Simulation summary

Crystal & Symmetry & System & Theory & Remark & Result & lab value \\
\hline
RbAu$_3$Ga$_2$ (101) surface & Pnma & - & DFT (r2SCAN) & - & WF 2.9 eV & - \\
Fe23C6 & Fm-3m & - & DFT (r2SCAN) & - & bulk modulus B$_0$ 224 GPa & - \\
aluminum niobate (AlNbO$_4$) & P2/c & - & DD-r²SCANH with spin-orbit coupling & - & calculated energy gap 5.5 eV & - \\
In3GaO6 & R3 & temperature: 300 & DFT (r2SCAN) & - & c-axis lattice thermal conductivity at 300 K from the Boltzmann transport equation with r2SCAN 10.40 W/(m·K) & - \\
orthorhombic SrSnO3 & Pnma & - & an optimally tuned hybrid with spin-orbit coupling & - & calculated energy gap 4.3 eV & optical gap = 4.06 eV (perovskite) \\
VFe & Fd-3m & - & DFT (r2SCAN) & - & maximum local magnetic moment 2.23 μB; saturation magnetic polarisation J$_s$ 0.14 T; spin polarization ratio at the Fermi energy (absolute value) 28 % & VFe (Pm-3m): ordered moment = 0.9 μB (for Fe, ordered alloy, sublattice average, slight atomic disorder, neutron diffraction); VFe (Pm-3m): net moment = 0.41 μB/atom (roughly) \\
Heusler YAu$_2$In & - & - & Eliashberg theory (on r²SCAN's linear response, with PBEsol's spin-orbit correction) & - & r2SCAN electronic specific heat coefficient γ, including any spin-orbit correction 7.08 mJ/(mol K²); anisotropic Eliashberg T$_c$ (r2SCAN, with any spin-orbit correction) 2.4 K; λ$_e$-ph 0.85; superconducting critical temperature T$_c$ from the isotropic Eliashberg equations 2.4 K; relative spread of the superconducting gap over the Fermi surface (r2SCAN, with any SOC correction) 58 %; intrinsic London penetration depth from r²SCAN, with any correction for spin-orbit coupling 43 nm & - \\
tricalcium silicate (Ca$_3$SiO$_5$) & P6$_3$mc & (10-11) face & DFT (r2SCAN) & may be polar & surface energy γ 1.2 J/m2 & - \\
Sc$_3$Ir$_4$Al & Pmmm & - & DFT (r2SCAN) & - & atomic volume 16 Å^3/atom & - \\
TbNiGa & Pnma & - & DFT (r2SCAN) & - & atomic volume 18 Å^3/atom & - \\
KPt$_2$ & Fd-3m & - & DFT (r2SCAN) & - & bulk modulus B$_0$ 117 GPa & - \\
Cu$_2$ZnSnTe$_2$Se$_2$ & C2 & - & r²SCAN+rVV10 & - & cutoff MFP giving half of the total lattice thermal conductivity at 300 K by the BTE with the r2SCAN meta-GGA 129.1 nm; 4ph scattering rate Γ$_{4ph}$ normalised by the total rate for heat-carrying modes at 300 K (BTE with r2SCAN force constants) 14.6 % & - \\